formula & space group & system & theory & result & measured \\
\hline
simple cubic Bi & Pm-3m & - & r2SCAN & mean density of states in a window of roughly ±0.2 eV centred on E_F 0.550 states/eV per atom & - \\
HfZrCN & R3m & - & r²SCAN+rVV10 & mean density of states in a window of roughly ±0.2 eV centred on E_F 0.225 states/eV per atom; mean carrier speed at the Fermi energy 8.991 10⁵ m/s & - \\
Hf3Co3GeSi2 & P-6 & - & WC & mean density of states in a window of roughly ±0.2 eV centred on E_F 0.671 states/eV per atom; DOS spin polarization near E_F 0.29 %; largest local magnetic moment (spin contribution) 0.053 Bohr magnetons & - \\
Fe3Ge & Pm-3m & -1.5% uniaxial strain along [110] & r2SCAN & mean density of states in a window of roughly ±0.2 eV centred on E_F 0.399 states/eV per atom; mean carrier speed at the Fermi energy 5.230 10⁵ m/s; DOS spin polarization near E_F 6.41 %; largest local magnetic moment (spin contribution) 2.702 Bohr magnetons & unstrained Fe3Ge (Pm-3m): ordered moment = 2.2 μB (for Fe, magnetization and Mossbauer spectroscopy) \\
HfMo2 & Fd-3m & -0.5% uniaxial deformation along [110] & revPBE & mean density of states in a window of roughly ±0.2 eV centred on E_F 0.526 states/eV per atom & - \\
ZrTiInC & P-6m2 & - & LAK & mean density of states in a window of roughly ±0.2 eV centred on E_F 0.269 states/eV per atom & - \\
HfTaN2 & P-6m2 & - & PBEsol & mean density of states in a window of roughly ±0.2 eV centred on E_F 0.329 states/eV per atom; mean carrier speed at the Fermi energy 4.860 10⁵ m/s & - \\
HfTlAlBi2 & P-4m2 & - & LDA & mean density of states in a window of roughly ±0.2 eV centred on E_F 0.697 states/eV per atom & - \\